{"formula": "Ca2IrPtN2", "sg": "Pmmm", "xc": "r²SCAN", "volume per atom [Å³ per atom]": 16.7}
{"formula": "SrSiN2", "sg": "#64", "case": "lattice fixed to that of BaSiN2", "xc": "HSE06", "mean nearest-neighbor separation [Å]": 2.001, "average of the 6 shortest interatomic distances from the Sr site [Å]": 2.858}
{"formula": "Y2AgGa", "sg": "Amm2", "xc": "r²SCAN", "density of states N(E) averaged over approximately E_F ± 0.2 eV [states/eV per atom]": 0.729, "average electron speed at the Fermi level [10⁵ m/s]": 3.314, "directionally averaged bare plasma frequency [eV]": 3.210, "orientationally averaged ρλ figure of merit [10⁻¹⁶ Ω m²]": 18.39}
{"formula": "Ce2N2Te", "sg": "P-3m1", "xc": "r2SCAN+D3(BJ)-ATM+SOC", "remark": "doubtful: it includes the strain energy of another functional's geometry", "ΔH_f [eV per atom]": -1.74}
{"formula": "Mg2CdZnSe3S", "sg": "#8", "xc": "PET-OMAD-S (machine-learned potential)", "volume per atom [Å³ per atom]": 24.7}
{"formula": "SrPb2S3", "sg": "#164", "xc": "r²SCAN", "ΔH_f [eV per atom]": -1.26}
{"formula": "PbSi2CGe2", "sg": "#156", "case": "+2% (11-20) biaxial strain", "xc": "r²SCAN", "wavenumber of the lowest-lying optical phonon at the Brillouin zone centre (negative if imaginary) [cm-1]": 61.08}
{"formula": "MgGa2O4", "sg": "#63", "xc": "rMS-RPBEl", "remark": "doubtful: it includes the strain energy of another functional's geometry", "ΔH_f [eV per atom]": -1.88}
{"formula": "ordered Mg0.5Hg0.5O", "sg": "#166", "xc": "HSE06", "calculated electronic band gap [eV]": 3.25}
{"formula": "L12 NbIr3", "case": "uniaxially strained by +1% along [110]", "xc": "HSE06", "volume per atom [Å³ per atom]": 14.7, "lab value": "unstrained NbIr3 (Pm-3m): volume = 14.75 Å³/atom (diffraction)"}
{"formula": "ZrNi6Si4", "sg": "P-6m2", "xc": "PET-OMat-S (machine-learned potential)", "c44 [GPa]": 93.82, "VRH Poisson's ratio": 0.314, "longitudinal acoustic velocity (polycrystalline average) [km s⁻¹]": 6.484, "v_t (polycrystal) [km s⁻¹]": 3.377, "Θ_D (elastic) [K]": 487.6}
{"formula": "LaTaO4", "sg": "I41/a", "xc": "r²SCAN", "ΔH_f [eV per atom]": -3.55}
{"formula": "Sc3LiIn3Si2", "sg": "#189", "xc": "BEEF-vdW", "ΔH_f [eV per atom]": -0.37}
{"formula": "ZnIn4As4Se", "sg": "#160", "xc": "PET-MAD-S 1.6 (machine-learned potential)", "Hill shear modulus [GPa]": 24.10, "Young's modulus (Voigt–Reuss–Hill average) [GPa]": 63.08, "c11 [GPa]": 92.46, "c12 [GPa]": 39.07, "c13 [GPa]": 32.54, "c33 [GPa]": 100.8}
{"formula": "Ta2NbW5", "sg": "#115", "xc": "BEEF-vdW", "volume per atom [Å³ per atom]": 16.8}
{"formula": "Al6ZrSn", "sg": "#38", "xc": "optB88-vdW", "remark": "doubtful: it includes the strain energy of another functional's geometry", "ΔH_f [eV per atom]": -0.09}